Ti₂AgCu (P4mm, no. 99), +1.5% biaxial strain in the (001) plane by PET-OMat-S (machine-learned potential) -> average volume per atom 15.9 A^3/atom
ordered WS₁.₅Se₀.₅ (P3m1, no. 156) by PBE+D3(BJ) -> average volume per atom 18.0 A^3/atom
LaCuAl₃ (I4mm, no. 107) by DFT-r2SCAN -> average volume per atom 19.6 A^3/atom
Y₂CuS₄ (I4/mmm, no. 139) by SevenNet-0 (machine-learned potential) -> average volume per atom 20.4 A^3/atom
Ge₃SO₆ (Cmcm, no. 63), at 4 GPa by rev-vdW-DF2 -> average volume per atom 13.6 A^3/atom
AsTe (Fm-3m, no. 225) by DFT (LDA) -> average volume per atom 24.4 A^3/atom
FeCoB (Ima2, no. 46), -1.5% biaxial strain in the (001) plane by MACE-MPA-0 (machine-learned potential) -> average volume per atom 8.6 A^3/atom
SnGeO4 (P2/c) by WC -> average volume per atom 10.8 A^3/atom
ErS (F-43m), -0.75% biaxial strain in the (001) plane by DFT-PBE -> average volume per atom 30.0 A^3/atom [observed: unstrained ErS (Fm-3m): volume = 20.15 Å³/atom (diffraction)]
ordered Sn₀.₂Ge₀.₁Si₀.₇ (Cm, no. 8), -2% biaxial strain in the (010) plane by GFN1-xTB (tight binding) -> average volume per atom 23.3 A^3/atom
Ag (Im-3m) by DFT-PBEsol -> average volume per atom 16.8 A^3/atom [observed: Ag (Fm-3m): volume = 17.06 Å³/atom (diffraction)]
TiNbGa₂ (Pmmm, no. 47), -2.25% biaxial strain in the (001) plane by SevenNet-l3i5 (machine-learned potential) -> average volume per atom 15.9 A^3/atom
zinc blende HfC by PET-OMat-S (machine-learned potential) -> average volume per atom 16.0 A^3/atom
HfZrTi2Si4 (Pmmm), at 3 GPa by DFT-r2SCAN -> average volume per atom 15.7 A^3/atom
Sn₄C₃Ge (R3m, no. 160) by r2SCAN+rVV10 -> average volume per atom 18.6 A^3/atom
ordered WGe₀.₆Si₁.₄ (Fmm2, no. 42), +1.5% biaxial strain in the (001) plane by MACE-MPA-0 (machine-learned potential) -> average volume per atom 14.3 A^3/atom
In₃AsSb₂ (Imm2, no. 44) by DFT-PBEsol -> average volume per atom 32.4 A^3/atom
ZnAl₂P₂I₂ (R3m, no. 160) by DFT (LDA) -> average volume per atom 25.5 A^3/atom
Sn₃Si₄Ge₇ (R3m, no. 160), -1.6% biaxial strain in the (0001) plane by PET-MAD-S 1.6 (machine-learned potential) -> average volume per atom 23.9 A^3/atom
HgSi₄ (Fmmm, no. 69) by DFT-PBEsol -> average volume per atom 18.7 A^3/atom
Os₂B₃C (Pmn2₁, no. 31), at 4 GPa by MACE-MPA-0 (machine-learned potential) -> average volume per atom 8.8 A^3/atom
Si₂CGe (P3m1, no. 156), +3% biaxial strain in the (0001) plane by GFN1-xTB (tight binding) -> average volume per atom 18.4 A^3/atom
SnGe₂O₆ (C2, no. 5), C2 order with 67% unlike pairs by DFT-r2SCAN -> average volume per atom 14.7 A^3/atom
α-CsPbI₃, at 2 GPa by DFT-PBEsol -> average volume per atom 44.9 A^3/atom [observed: CsPbI3 (Pnma) at ambient pressure: volume = 47.46 Å³/atom (295 K, diffraction)]